[MACE-MPA-0 (machine-learned potential)] HfSnO₄ [#166]: volume = 11.0 Å³/atom
[DFT (LDA)] SnMoS₂Se₂ [#8]: volume = 20.8 Å³/atom
[DFT-PBE] hexagonal LiI, biaxially strained by +1.2% in the (0001) plane: volume = 33.9 Å³/atom; vs experiment: unstrained LiI (Fm-3m): volume = 27.00 Å³/atom (diffraction)
[DFT-r2SCAN] A-La₂O₃: volume = 16.4 Å³/atom; vs experiment: La2O3 (Ia-3): volume = 18.62 Å³/atom (diffraction)
[MACE-MPA-0 (machine-learned potential)] SrYCo₄C₄ [#22]: volume = 11.6 Å³/atom
[rSCAN] YN [#194]: volume = 17.1 Å³/atom; vs experiment: YN (Fm-3m): volume = 14.50 Å³/atom (diffraction)
[WC] Ga₃InO₆ [#8], at 2.5 gigapascals: volume = 11.4 Å³/atom
[DFT-PBE] Ca₂TiPbO₆ [#123]: volume = 13.5 Å³/atom
[DFT-PBEsol] Co2Ni6Si3Ge [P3m1], at 10 GPa: volume = 10.3 Å³/atom
[PBE+D3(BJ)] Tl₂Ga₂SSe₃ [#156]: volume = 26.6 Å³/atom
[PET-MAD-S 1.6 (machine-learned potential)] Ti2W3 [Fmmm], -0.75% biaxial strain in the (010) plane: volume = 16.0 Å³/atom
[DFT-PBEsol] CSi3O8 [Cmmm]: volume = 7.5 Å³/atom
[DFT-PBEsol] KBiHf2O6 [I-42m]: volume = 13.3 Å³/atom
[DFT-PBEsol] ilmenite-type MgSnO₃: volume = 11.3 Å³/atom
[AM05] CaF2-type CoSi₂: volume = 12.5 Å³/atom; vs experiment: volume = 12.87 Å³/atom (diffraction)
[DFT-PBE] CdZnSSe [#156], at 2 gigapascals: volume = 24.0 Å³/atom